TlNpO4 (P21/c) was studied in hybrid DFT (HSE06), where its calculated band gap equals 2.85 eV.

Within hybrid DFT (HSE06), SnGeSe2 (Cm) is found to have a calculated band gap of 0.50 eV.

As measured, TaCu3S4 (P-43m) has a band gap of 2.75 eV (sulvanite). Within hybrid DFT (HSE06), sulvanite-type TaCu3S4 is found to have a calculated band gap of 2.93 eV.

Within hybrid DFT (HSE06), GaZnHgCuTe4 (I-4) is found to have a calculated band gap of 0.97 eV.

Within GW (G₀W₀@r²SCAN), Cs4Te3S3 (P1) (start: r²SCAN) is found to have a calculated band gap of 2.29 eV.

In experiments on Al2SrO4 (P21), the optical gap is 6.5 eV (onset of fundamental absorption in VUV spectra). Within hybrid DFT (HSE06), Al2SrO4 (C2) is found to have a calculated band gap of 5.97 eV.

IrNiFe2TaTi3As4 (Pmm2) was studied in DFT (r2SCAN), where its calculated band gap equals 0.69 eV.

NiCs3O3 (P-1) was studied in r²SCAN+U, where its calculated band gap equals 1.60 eV.